DFT results

When NbTe2 (space group Fd-3m) is calculated with r2SCAN+rVV10 (remark: the magnetic order is undecided), the highest magnetic moment on any atom is 0.07 μB, the spontaneous magnetization is 0.01 T, the magnitude of the spin polarization at the Fermi level is 3 % and the FM stabilisation energy against the most favourable competing order is 0.0 meV per magnetic atom. When S1 Si1 Zr1 (space group P4/nmm, #129) is calculated with r2SCAN+rVV10, the magnetic moment per atom is 0.00 μB/atom. We ran r²SCAN on B2 Os1 Ru2 Y1 (space group Cmmm, #65) and found that its solar absorptance αs (flat surface) is 38 %, its localized surface plasmon resonance quality factor −ε1/ε2 at 633 nm is 0.46, its reflectance R at λ = 633 nm is 59 %, its T_vis (daylight, 10 nm thick film) is 37 %, its reflectance contrast between polarisations at 633 nm is 7 points and its imaginary part of the interband dielectric function averaged over 800–2500 nm is 44.6. Experimentally, Tc1 Ti1 (Pm-3m) has a volume of 15.04 Å³/atom (diffraction). When Tc1 Ti1 (space group Pm-3m, #221) is calculated with GGA-PBEsol, the V/N is 14.4 Å^3/atom. We ran r²SCAN on In1 Pd1 (space group P6/mmm, #191) and found that its V/N is 20.3 Å^3/atom. We ran r²SCAN on LaMo2P2 (space group I4/mmm) and found that its computed bandgap is 0.00 eV. We ran r2SCAN+D4 on PtSe2 (space group P21/c) and found that its formation enthalpy is -0.34 eV atom⁻¹. We ran r2SCAN+D4 on Cl8 Ga1 P1 (space group P-4m2, #115) and found that its V/N is 26.6 Å^3/atom. When Ca2 O6 Pd1 Ti1 (space group P21/m, #11) is calculated with HSE06, the computed smallest direct gap is 1.82 eV. We ran r2SCAN+rVV10 on C2 K2 Pd1 (space group P-3m1, #164) and found that its calculated density is 2.97 g/cm^3, its formation energy with respect to competing phases is -14 meV per atom and its E_coh is 4.38 eV atom⁻¹. We ran HSE06+D3 on ordered HfNI0.5Br0.5 (space group Pmm2, #25) and found that its magnetic moment per atom is 0.00 μB/atom. When Rb2 Te3 (space group Pnma, #62) is calculated with r²SCAN, the magnetic moment per atom is 0.00 μB/atom. We ran r²SCAN on Ca1 H1 O4 V1 (space group Cm, #8) and found that its magnetic moment per atom is 0.00 μB/atom. When F4 Li11 O9 Ta3 (space group Cm, #8) is calculated with HSE06, the computed smallest direct gap is 2.72 eV. We ran r²SCAN on SrMg2WN4 (space group I-42m) and found that its bulk modulus is 106 GPa. When K1 Nb2 Re1 Se6 (space group P-6, #174) is calculated with r2SCAN+rVV10, the magnetic moment per atom is 0.00 μB/atom. We ran r2SCAN+rVV10 on Nd2SbTe3 (space group P21/m) (remark: 4f moments left out) and found that its magnetic moment per atom is 0.00 μB/atom. When ScSbO3 (space group R-3) is calculated with r2SCAN+D4 (remark: without LO-TO splitting), the top zone-centre optical mode is 747 cm⁻¹. When O3 Sn1 Sr1 (space group R-3, #148) is calculated with r2SCAN+rVV10, the formation enthalpy is -2.49 eV atom⁻¹. We ran r2SCAN+rVV10 on CsLa2CuSe4 (space group Cmcm) and found that its formation enthalpy is -1.83 eV atom⁻¹. We ran HSE06 on I3 Sc1 (space group R-3, #148) and found that its computed bandgap is 3.04 eV. When Cl4 Na1 Tl1 (space group P4/nbm, #125) is calculated with r²SCAN, the ε∞ is 2.93, the minimum optical vibrational frequency is -38 cm⁻¹ and the highest Γ-point phonon frequency including LO–TO splitting is 307 cm⁻¹. We ran r2SCAN+rVV10 on Cl6 Mg1 Te1 (space group P-31c, #163) and found that its calculated density is 2.89 g/cm^3, its formation energy with respect to competing phases is 27 meV per atom and its E_coh is 2.83 eV atom⁻¹. When La1 Rh1 Se1 (space group F-43m, #216) is calculated with HSE06, the computed bandgap is 1.06 eV.